r²SCAN gives cubic Co7Ge (Pm-3) a largest atom-resolved magnetic moment of 2.03 μ_B, a magnetization of 1.62 T, an absolute spin polarisation at the Fermi level of 77 % and a ferromagnetic stabilization energy relative to the lowest competing magnetic order of 110 meV per magnetic atom.
r²SCAN gives cubic Tc3MnC (Pm-3m) a largest atom-resolved magnetic moment of 3.80 μ_B, a magnetization of 0.21 T, an absolute spin polarisation at the Fermi level of 40 % and a ferromagnetic stabilization energy relative to the lowest competing magnetic order of 260.7 meV per magnetic atom.
r²SCAN predicts that cubic K4LiMn3H12 (Im-3m) has a largest atom-resolved magnetic moment of 3.47 μ_B, a magnetization of 0.00 T, an absolute spin polarisation at the Fermi level of 0.00 % and a ferromagnetic stabilization energy relative to the lowest competing magnetic order of -7.8 meV per magnetic atom.
r²SCAN gives orthorhombic MnFeGe2 (Imm2) a largest atom-resolved magnetic moment of 2.41 μ_B, a magnetization of 0.00 T, an absolute spin polarisation at the Fermi level of 0.00 % and a ferromagnetic stabilization energy relative to the lowest competing magnetic order of -22 meV per magnetic atom.
r2SCAN+U gives rhombohedral YTi15O24 (R-3) a largest atom-resolved magnetic moment of 0.74 μ_B, a magnetization of 0.39 T and a ferromagnetic stabilization energy relative to the lowest competing magnetic order of 3 meV per magnetic atom.
r2SCAN+U+rVV10 gives orthorhombic CoInF7 (Imm2) a largest atom-resolved magnetic moment of 3.16 μ_B, a magnetization of 0.00 T and a ferromagnetic stabilization energy relative to the lowest competing magnetic order of -44 meV per magnetic atom.
r²SCAN predicts that tetragonal Mn3B (P42/n) has a largest atom-resolved magnetic moment of 2.78 μ_B, a magnetization of 0.00 T and an absolute spin polarisation at the Fermi level of 0.00 %.
r²SCAN gives tetragonal LiFe2Ga4 (P4/mmm) a largest atom-resolved magnetic moment of 2.55 μ_B, a magnetization of 0.00 T, an absolute spin polarisation at the Fermi level of 0.00 % and a ferromagnetic stabilization energy relative to the lowest competing magnetic order of -119 meV per magnetic atom.
r²SCAN predicts that Mo3Mn3C (Fd-3m) has a largest atom-resolved magnetic moment of 3.10 μ_B, a magnetization of 0.37 T and an absolute spin polarisation at the Fermi level of 14 %.
r2SCAN+U+rVV10 gives FeTiSnO6 (P21/c) a largest atom-resolved magnetic moment of 3.88 μ_B, a magnetization of 0.06 T and a ferromagnetic stabilization energy relative to the lowest competing magnetic order of -214 meV per magnetic atom.
r2SCAN+U predicts that triclinic CuCoF3 (P-1) (remark: the magnetic order is undecided) has a largest atom-resolved magnetic moment of 2.63 μ_B, a magnetization of 0.01 T, an absolute spin polarisation at the Fermi level of 8 % and a ferromagnetic stabilization energy relative to the lowest competing magnetic order of -15 meV per magnetic atom.
r2SCAN+U predicts that rhombohedral NdCuO3 (R-3c) (remark: 4f moments left out) has a largest atom-resolved magnetic moment of 0.81 μ_B, a magnetization of 0.00 T and a ferromagnetic stabilization energy relative to the lowest competing magnetic order of -202 meV per magnetic atom.
r2SCAN+U predicts that Ni2Ga2O5 (Pmma) has a largest atom-resolved magnetic moment of 1.68 μ_B, a magnetization of 0.00 T and a ferromagnetic stabilization energy relative to the lowest competing magnetic order of -80 meV per magnetic atom.
r2SCAN+U gives rhombohedral rubidium ferrite (R-3c) a largest atom-resolved magnetic moment of 3.66 μ_B, a magnetization of 0.00 T and a ferromagnetic stabilization energy relative to the lowest competing magnetic order of -343 meV per magnetic atom. Experiment gives RbFeO2 (Pbca) an ordered moment of 3.925 μB (for Fe, neutron powder diffraction).
r2SCAN+U gives orthorhombic FeMoO3 (Pnma) (remark: the magnetic order is undecided) a largest atom-resolved magnetic moment of 3.71 μ_B, a magnetization of 0.38 T and a ferromagnetic stabilization energy relative to the lowest competing magnetic order of -225 meV per magnetic atom.
r2SCAN+rVV10 gives monoclinic AlCrGeSe5 (C2/m) (remark: the magnetic order is undecided) a largest atom-resolved magnetic moment of 2.93 μ_B, a magnetization of 0.00 T and a ferromagnetic stabilization energy relative to the lowest competing magnetic order of -1 meV per magnetic atom.
r²SCAN predicts that orthorhombic BaVC (Pmm2) has a largest atom-resolved magnetic moment of 0.27 μ_B, a magnetization of 0.01 T, an absolute spin polarisation at the Fermi level of 7 % and a ferromagnetic stabilization energy relative to the lowest competing magnetic order of 836 meV per magnetic atom.
HSE predicts that trigonal AlMo2(BO3)3 (P-3c1) has a largest atom-resolved magnetic moment of 1.76 μ_B, a magnetization of 0.00 T and a ferromagnetic stabilization energy relative to the lowest competing magnetic order of -19 meV per magnetic atom.
r2SCAN+U predicts that monoclinic La2CuNiO5 (C2/c) has a largest atom-resolved magnetic moment of 1.57 μ_B and a magnetization of 0.00 T.
r2SCAN+rVV10 gives TiNb3Se6 (P6322) (remark: the magnetic order is undecided) a largest atom-resolved magnetic moment of 0.83 μ_B, a magnetization of 0.06 T, an absolute spin polarisation at the Fermi level of 77 % and a ferromagnetic stabilization energy relative to the lowest competing magnetic order of 2 meV per magnetic atom.
r2SCAN+U predicts that monoclinic Mn3FeRe3F21 (Cc) has a largest atom-resolved magnetic moment of 4.17 μ_B and a magnetization of 0.00 T.
GGA-PBEsol gives tetragonal MnTh2N4 (I4/mmm) a largest atom-resolved magnetic moment of 1.81 μ_B, a magnetization of 0.00 T, an absolute spin polarisation at the Fermi level of 0.00 % and a ferromagnetic stabilization energy relative to the lowest competing magnetic order of -332 meV per magnetic atom.
r²SCAN predicts that triclinic AgZrO3 (P-1) has a largest atom-resolved magnetic moment of 0.40 μ_B and a magnetization of 0.00 T.
r2SCAN+U+rVV10 predicts that triclinic Cu9Si12CO32F6 (P-1) (remark: the magnetic order is undecided) has a largest atom-resolved magnetic moment of 0.76 μ_B, a magnetization of 0.14 T and a ferromagnetic stabilization energy relative to the lowest competing magnetic order of 0.0 meV per magnetic atom.
r²SCAN gives Sm5Co7BH9 (P4/nmm) (remark: 4f moments left out; the magnetic order is undecided) a largest atom-resolved magnetic moment of 2.10 μ_B, a magnetization of 0.52 T, an absolute spin polarisation at the Fermi level of 46 % and a ferromagnetic stabilization energy relative to the lowest competing magnetic order of 0.0 meV per magnetic atom.
r2SCAN+U gives layered lithium chromium oxide (R-3m) a largest atom-resolved magnetic moment of 2.41 μ_B, a magnetization of 0.00 T and a ferromagnetic stabilization energy relative to the lowest competing magnetic order of -45 meV per magnetic atom. As measured, it has an ordered moment of 2.68 μB (for Cr, neutron diffraction).
HSE06+D3 predicts that monoclinic CoCrF7 (C2/m) has a largest atom-resolved magnetic moment of 3.19 μ_B, a magnetization of 0.00 T and a ferromagnetic stabilization energy relative to the lowest competing magnetic order of -45 meV per magnetic atom.
r2SCAN+U predicts that orthorhombic Ni4Nb2O9 (Pbcn) has a largest atom-resolved magnetic moment of 1.67 μ_B, a magnetization of 0.00 T and a ferromagnetic stabilization energy relative to the lowest competing magnetic order of -15 meV per magnetic atom.
r2SCAN+U gives rhombohedral Cu7GaCr6O14 (R-3) (remark: the magnetic order is undecided) a largest atom-resolved magnetic moment of 2.44 μ_B, a magnetization of 0.00 T and a ferromagnetic stabilization energy relative to the lowest competing magnetic order of -6 meV per magnetic atom.
r²SCAN gives orthorhombic TiCrB3 (Cmcm) a largest atom-resolved magnetic moment of 1.38 μ_B, a magnetization of 0.00 T, an absolute spin polarisation at the Fermi level of 0.00 % and a ferromagnetic stabilization energy relative to the lowest competing magnetic order of -28 meV per magnetic atom.
r²SCAN gives tetragonal Mn4Ga3Ge (P4/mmm) a largest atom-resolved magnetic moment of 3.43 μ_B, a magnetization of 0.00 T, an absolute spin polarisation at the Fermi level of 0.00 % and a ferromagnetic stabilization energy relative to the lowest competing magnetic order of -110 meV per magnetic atom.
r2SCAN+rVV10 predicts that orthorhombic La2V5Sb3 (Cmcm) (remark: the magnetic order is undecided) has a largest atom-resolved magnetic moment of 2.36 μ_B, a magnetization of 0.00 T and an absolute spin polarisation at the Fermi level of 0.00 %.